With v2-sregTM, we obtain for Ca3FeRuSe8 in R3m a calculated band gap of 0.00 eV.
Calculations on triclinic KAgHgS$_2$ in P1 with hybrid DFT (HSE06) yield a calculated band gap of 1.55 eV.
Calculations on monoclinic Li$_6$Ba$_4$TaNbN$_8$ in C2 with hybrid DFT (HSE06) yield a calculated band gap of 3.51 eV.
Calculations on trigonal Ca$_2$SeF$_2$ in P-3m1 (keeping the Ca$_2$SF$_2$ lattice) with hybrid DFT (HSE06) yield a calculated band gap of 3.99 eV.
With hybrid DFT (HSE06), we obtain for monoclinic Mg$_2$SnCdSe$_4$ in C2/m (keeping the Mg$_2$SnZnSe$_4$ lattice) a calculated band gap of 0.72 eV.
With B3PW91, we obtain for orthorhombic strontium orthogermanate in Cmce (keeping the Sr$_2$SnO$_4$ lattice) a calculated band gap of 3.80 eV.
With DFT (PBEsol), we obtain for monoclinic Ti$_2$CuAl in P2$_1$/m (uniaxial strain ∥ [100]: +2.4%) a calculated band gap of 0.00 eV.
With r²SCANh, we obtain for C20H16Br2 in P-1 (at 4.5 GPa) a calculated band gap of 3.67 eV.
Calculations on rhombohedral LaTlS$_2$ in R-3m (keeping the LaTlSe$_2$ lattice) with HSE06@PBE yield a calculated band gap of 2.99 eV.
Calculations on monoclinic C$_{14}$H$_{24}$N$_2$NiO$_{15}$P$_4$ in C2/c (under 1 GPa) with hybrid DFT (HSE06) yield a calculated band gap of 4.06 eV.
With rev-vdW-DF2, we obtain for trigonal GeSb$_4$STe$_6$ in P-3m1 (remark: doubtful: the gap is so narrow that the bands may be crossed or inverted) a calculated band gap of 0.10 eV.
Calculations on Ti2NbSnS8 in P2/m with r²SCAN+D3(BJ) yield a calculated band gap of 0.00 eV.
With hybrid DFT (HSE06), we obtain for rhombohedral Rb$_2$KAg$_3$Sb$_2$ in R-3m (-1% biaxial strain parallel to (10-10)) a calculated band gap of 1.79 eV.
Calculations on trigonal NaAgBaFeV$_2$O$_8$ in P3m1 (biaxially strained by +2% in the (0001) plane, cell otherwise fixed) with LAK (remark: doubtful: a missing or small moment may come from starting with too little spin, or none) yield a calculated band gap of 1.64 eV.
With GW (G0W0@PBEsol), we obtain for monoclinic C$_{14}$H$_8$O$_2$ in P2$_1$/c a calculated band gap of 4.56 eV.
With hybrid DFT (HSE06), we obtain for hexagonal CrPdP in P-62m (parallel spin alignment) a calculated band gap of 0.00 eV.
Calculations on tetragonal Ga$_3$NBi$_2$ in P4/mmm with DFT (r2SCAN) yield a calculated band gap of 0.00 eV.
Calculations on tetragonal Hf$_2$MnIr$_2$NiAl$_2$ in P-4m2 (keeping the Ti$_2$MnIr$_2$NiAl$_2$ lattice) with hybrid DFT (HSE06) yield a calculated band gap of 0.00 eV.
With DFT (r2SCAN), we obtain for Mg2As2O7 in P-1 a calculated band gap of 4.00 eV.
Calculations on rhombohedral MgCd$_3$TeSe$_3$ in R3m with hybrid DFT (HSE06) yield a calculated band gap of 1.80 eV.
Calculations on triclinic C$_{16}$H$_8$N$_2$ in P-1 (under 3 GPa) with r²SCAN+D4 yield a calculated band gap of 1.26 eV.
Calculations on trigonal Ba$_2$Sc$_3$GaO$_8$ in P3 with hybrid DFT (HSE06) yield a calculated band gap of 4.78 eV.
Calculations on Te3As4 in R-3m with HSE06+D3(BJ) yield a calculated band gap of 0.00 eV.
With hybrid DFT (HSE06), we obtain for orthorhombic MnPd$_5$ in Amm2 ([100] axis strained by +1.5%, remaining dimensions unchanged) a calculated band gap of 0.00 eV.
Calculations on tetragonal Al$_4$SnSiTe$_2$ in I-4 (+1% biaxial strain parallel to (001)) with SOGGA11-X yield a calculated band gap of 3.13 eV.
Calculations on tetragonal BaCaMnO$_4$ in I4mm (uniaxial strain ∥ [001]: +1%) with r²SCAN+rVV10 yield a calculated band gap of 1.01 eV.
In the lab, CoSn (P6/mmm) shows a band gap of 0 eV (metallic, no gap). With DFT (r2SCAN), we obtain for monoclinic CoSn in P2$_1$/c a calculated band gap of 0.00 eV.
With M06-SX, we obtain for trigonal SnMo$_3$Se$_2$Te$_6$ in P3m1 a calculated band gap of 0.00 eV.
With DFT (PBEsol), we obtain for monoclinic Ti$_3$Si$_5$Ge in C2 ([100] axis strained by -2.25%, remaining dimensions unchanged) a calculated band gap of 0.00 eV.
With DFT (r2SCAN), we obtain for Li4NCl in R-3m (+3% biaxial strain in the (10-10) plane, other dimensions held) a calculated band gap of 2.24 eV.
Calculations on tetragonal MgAg$_2$MoSe$_4$ in I-4 with r²SCAN+D3(BJ) (remark: not the ground state) yield a calculated band gap of 0.75 eV.
With hybrid DFT (HSE06), we obtain for monoclinic CsCN$_5$O$_2$ in Cc (keeping the RbCN$_5$O$_2$ lattice) a calculated band gap of 4.44 eV.